Calculated properties

Formula, Space group, Case, Method, Remark, Result, measured
K3LaTb2S6, C2/m, -, CAM-B3LYP, -, calculated band gap 6.1 eV, -
ZrW2S2Se4, C2, -, r²SCAN+rVV10, -, formation energy from the elements -0.8 eV atom⁻¹, -
MgNiPtZn, F-43m, on the lattice of MgIrPtZn, SCAN, "doubtful: the cells may be in different spin or electronic states, so their differences needn't come from the stated change", net magnetic moment μ 0.1 μ_B/atom, -
VMoN2, P312, -, r2SCAN meta-GGA, -, volumetric mass density 7.815 g/cm³; average nearest-neighbor distance 2.091 Å; lattice parameter a 4.853 Å; unit-cell parameter c 5.467 Å; mean bond length between the V site and its 6 nearest neighbours 2.088 Å, -
zinc germanium phosphide (ZnGeP2), P-4m2, "under biaxial strain of +3% in the (001) plane, other dimensions fixed", GGA-PBEsol, without LO-TO splitting, highest optical phonon frequency at Γ 344 cm^-1, unstrained ZnGeP2 (I-42d): highest zone-centre phonon = 399 cm⁻¹ (optical phonon spectroscopy)
Y3C2, R-3m, -, DFT-LDA, without LO-TO splitting, highest optical phonon frequency at Γ 530 cm^-1, -
HgHfPd, P4/nmm, -, optB88-vdW, doubtful: it includes the strain energy of another functional's geometry, formation energy from the elements -0.4 eV atom⁻¹, -
LaCuS2, P3m1, at a pressure of 1 GPa, HSE06 hybrid DFT, -, calculated band gap 2.5 eV, -